Calculated properties

crystal	space group	system	theory	V/N [Å3/atom]	observed
Hf2ZrGeO8	Cmmm	-	PET-OMat-S (machine-learned potential)	12	-
lithium iron arsenide (LiFeAs)	P4/nmm	non-spin-polarized	PBE	15	LiFeAs (P4/nmm): volume = 14.94 Å³/atom (100 K, diffraction)
Y6InC2Pb	P4/mmm	-	LDA	22	-
CsCl-type LiPb	-	-	r2SCAN	22	volume = 21.84 Å³/atom (diffraction)
Sr2TiSnO6	Pmm2	-	SevenNet-l3i5 (machine-learned potential)	13	-
Al6 Cu2 Ru1	I4/mmm	at p = 1.5 GPa	r2SCAN	16	-
corundum-type indium(III) sulfide	-	-	LDA	22	volume = 21.83 Å³/atom (diffraction)
PtSeTe	P3m1	-	PBE+D3(BJ)	22	-
Ru1 S4 W1	P2_1/c	at p = 5 GPa	PBEsol	15	-
alpha-chromium(III) oxide	-	-	PBEsol+U	10	volume = 9.65 Å³/atom (diffraction)
Ba1 Cl4 Ge1	P4/nmm	-	rev-vdW-DF2	27	-
Rb6AuCuO2	P-6m2	-	PET-MAD-S 1.6 (machine-learned potential)	34	-
C49 zirconium disilicide	-	+1.2% biaxial strain parallel to (001)	PBE	17	unstrained ZrSi2 (Cmcm): volume = 16.71 Å³/atom (diffraction)
Al7 As6 P1	Imm2	+0.5% biaxial strain parallel to (001)	PET-OMat-S (machine-learned potential)	23	-
C12 Fe5 Ho6 Tb2	C2/m	-	PBE	14	-
TbMn2S4	Cccm	-	PBE	20	-